DFT (r2SCAN) predicts that O8 Rb3 Se2 (C2/m, monoclinic) (remark: the magnetic order is undecided) has a magnetic moment per atom of 0.08 μB/atom.

rev-vdW-DF2 predicts that 4H-SnS₂ (P6₃mc, hexagonal) has a mass density of 4.37 g/cm^3 and an energy above the convex hull of competing phases of -34 meV per atom. Measurements on SnS2 (hexagonal, P-3m1) find a density of 4.5 g/cm³.

hybrid DFT (HSE06) gives Ba1 Pd1 S3 (P6₃/mmc, hexagonal) a calculated energy band gap of 0.69 eV.

hybrid DFT (HSE06) gives Ba2 Br2 Mo2 O7 (C2/m, monoclinic) a mean atomic volume of 19.6 Å³ per atom.

r2SCAN+U predicts that Co2Si5O12 (I-4) has a magnetic moment per atom of 0.00 μB/atom.

PBE0 predicts that F5 K1 Te1 (I4mm, tetragonal) has a formation energy per atom of -2.44 eV per atom.

DFT (r2SCAN) gives Nb3 S7 (P3̄, trigonal) (remark: the magnetic order is undecided) a magnetic moment per atom of 0.00 μB/atom.

DFT (r2SCAN) predicts that KZnP3O9 (R3) has a mean atomic volume of 15.3 Å³ per atom.

DFT (r2SCAN) predicts that Co1 Ni1 Pt6 (Fm3̄m, cubic) has a highest magnetic moment on any atom of 2.30 μ_B, a magnetic polarization J of 0.50 T, an abs(P(E_F)) of 24 % and a lowest energy among non-FM spin configurations, referenced to FM of 34 meV per magnetic atom.

r2SCAN+D4 gives Br4 H4 N1 P1 (P2₁, monoclinic) a mass density of 2.90 g/cm^3 and an energy above the convex hull of competing phases of 33 meV per atom.

rev-vdW-DF2 predicts that ordered AuI₀.₇₅Cl₀.₂₅ (Imm2, orthorhombic) has a calculated energy band gap of 1.42 eV.

AFQMC on cohesion (against r2SCAN) gives MgP4 (P21/c) an AFQMC correction to the cohesive energy of 0.08 eV per atom.

DFT (r2SCAN) predicts that AgSbS2 (Fd-3m) has a formation energy per atom of -0.19 eV per atom. When AgSbS2 (phase not stated) is measured, the formation enthalpy is -103 kJ/mol (298 K, EMF).

HSE06+D3 gives P2 S3 Se3 Sn1 (R3, rhombohedral) a calculated direct band gap of 1.75 eV, a mass density of 4.11 g/cm^3 and an energy above the convex hull of competing phases of 9 meV per atom.

r2SCAN+rVV10 gives BiBO3 (R-3c) a mean atomic volume of 12.9 Å³ per atom. Measurements on BiBO3 (P21/c) find a volume of 13.07 Å³/atom (diffraction).

DFT-PBE gives Br12 La2 Pb3 (P3̄, trigonal) a formation energy per atom of -1.41 eV per atom.

r2SCAN+U predicts that CaCr2O4 (Fd-3m) has a mean atomic volume of 11.7 Å³ per atom. Experimentally, CaCr2O4 (Pmmn) has a volume of 11.79 Å³/atom (diffraction).

DFT-PBE predicts that Gd1 Mo1 N2 S1 (Cmcm, orthorhombic) has a magnetic moment per atom of 0.00 μB/atom.

DFT-PBE predicts that Fe2 Ga4 Li1 (I4/mmm, tetragonal) has a highest magnetic moment on any atom of 1.91 μ_B, a magnetic polarization J of 0.00 T, an abs(P(E_F)) of 0.0 % and a lowest energy among non-FM spin configurations, referenced to FM of -6 meV per magnetic atom.

DFT (r2SCAN) gives Cu1 Li1 Mn2 O6 (R3, rhombohedral) a mass density of 5.04 g/cm^3, an energy above the convex hull of competing phases of 16 meV per atom and an E_coh of 4.63 eV per atom.

a test of r2SCAN's magnetic order (no splitting calculated) gives RbCuNiF6 (Imma) a mean altermagnetic spin-splitting energy calculated with the HSE06 hybrid functional of 0.000 eV.

r2SCAN+rVV10 predicts that Br1 Cl2 I1 Pd2 (Pc, monoclinic) has a magnetic moment per atom of 0.00 μB/atom.

DD-r2SCANH with spin-orbit coupling gives O1 Zn1 a calculated energy band gap of 3.29 eV. As measured, it has a band gap of 3.2 eV (300 K).

DFT-PBE predicts that KSbF6 (P42/mcm) has a formation energy per atom of -2.54 eV per atom.

DFT-PBEsol predicts that Pd1 Sn4 (Ccce, orthorhombic) (compare: mixture) has a PBEsol equilibrium volume of 23.55 Å³ per atom and a PBEsol formation energy of -0.276 eV per atom. When it is measured, the volume is 23.55 Å³/atom (diffraction) and the formation enthalpy is -135 kJ/mol.

DFT (r2SCAN) gives Mg1 S2 Sc1 (R3̄m, rhombohedral) a formation energy per atom of -1.81 eV per atom.

r2SCAN+U predicts that Ge2 Li1 Mn1 O6 (C2/c, monoclinic) has a formation energy per atom of -2.01 eV per atom.

r2SCAN+rVV10 predicts that Cs2 S4 W1 (Pm, monoclinic) has a magnetic moment per atom of 0.00 μB/atom.

r2SCAN+rVV10 gives Br4 Cs1 I1 Pb2 (I4/mcm, tetragonal) a calculated energy band gap of 2.76 eV.

DFT (r2SCAN) predicts that Ba3Zn2AlSi3 (P-62m) has a calculated energy band gap of 0.00 eV.

r2SCAN+rVV10 gives YOs2Si2 (I4/mmm) a mass density of 10.53 g/cm^3, an energy above the convex hull of competing phases of -94 meV per atom and an electronic density of states at the Fermi level N(E_F) of 0.53 per eV per atom.

DFT-PBEsol predicts that Cr2 Ga1 N1 (P6₃/mmc, hexagonal) has a formation energy per atom of -0.43 eV per atom.